First-principles data

## potassium hydride (KH) (space group Fm-3m)
PBE results
V/N: 23.1 A^3/atom
measured: volume = 23.15 Å³/atom (diffraction)

## Hf4CN3 (space group Pm-3m)
PBEsol results
V/N: 11.6 A^3/atom

## low cristobalite (silica)
PET-OMAD-S (machine-learned potential) results
V/N: 14.9 A^3/atom
measured: volume = 14.40 Å³/atom (338 K, diffraction)

## GaAlN2 (space group R-3m)
PBEsol results
V/N: 8.9 A^3/atom

## gallium phosphide (GaP), +1.2% (001) biaxial strain
GFN1-xTB (tight binding) results
V/N: 22.8 A^3/atom
measured: unstrained GaP (F-43m): volume = 20.24 Å³/atom (diffraction)

## L12 Cu3Al
PBEsol results
V/N: 12.0 A^3/atom

## Ga3P2As (space group I-4m2)
LDA results
V/N: 20.4 A^3/atom

## wurtzite beryllium sulfide
PBEsol results
V/N: 14.2 A^3/atom

## NbKO2 (space group P6_3/mmc)
PBEsol results
V/N: 12.4 A^3/atom

## CdO (space group Fm-3m), at 8 GPa
PET-OMAD-S (machine-learned potential) results
V/N: 12.3 A^3/atom
measured: CdO (Fm-3m) at ambient pressure: volume = 12.94 Å³/atom (diffraction)

## boron thiophosphate (BPS4) (space group I-4)
PET-OMAD-S (machine-learned potential) results
V/N: 18.6 A^3/atom
measured: BPS4 (I222): volume = 22.15 Å³/atom (diffraction)

## ordered Ta0.5Nb0.5N (space group Pmm2)
r2SCAN+SOC results
V/N: 10.8 A^3/atom

## half-Heusler SnCoTa (space group F-43m)
LDA results
V/N: 16.6 A^3/atom

## cubic aluminum phosphide, -1% uniaxial strain parallel to [111]
RPBE results
V/N: 20.9 A^3/atom

## AlRu2Nb3 (space group P4/mmm)
r²SCAN results
V/N: 16.3 A^3/atom

## zinc blende cadmium selenide
PBE results
V/N: 29.8 A^3/atom
measured: CdSe (P63mc): volume = 28.05 Å³/atom (diffraction)

## matlockite-type CaFCl
optB88-vdW results
V/N: 17.1 A^3/atom
measured: volume = 17.23 Å³/atom (diffraction)

## RhPtTi2 (space group P4/mmm)
PBEsol results
V/N: 14.9 A^3/atom

## ordered ZnS0.5Se0.5 (space group P-4m2)
LDA results
V/N: 20.1 A^3/atom

## LaAuGe (space group P63mc)
SevenNet-0 (machine-learned potential) results
V/N: 24.4 A^3/atom
measured: volume = 23.45 Å³/atom (diffraction)

## ordered Ga0.5In0.5P (space group P-4m2)
GFN1-xTB (tight binding) results
V/N: 24.1 A^3/atom

## c-boron arsenide, under an applied pressure of 5 GPa
PBE results
V/N: 13.4 A^3/atom
measured: BAs (F-43m) at ambient pressure: volume = 13.63 Å³/atom (diffraction)

## LiF (space group Fm-3m)
PBE+SOC results
V/N: 8.6 A^3/atom
measured: volume = 8.17 Å³/atom (diffraction)

## delafossite copper gallium oxide (space group R-3m)
r²SCAN results
V/N: 11.0 A^3/atom
measured: volume = 11.32 Å³/atom (diffraction)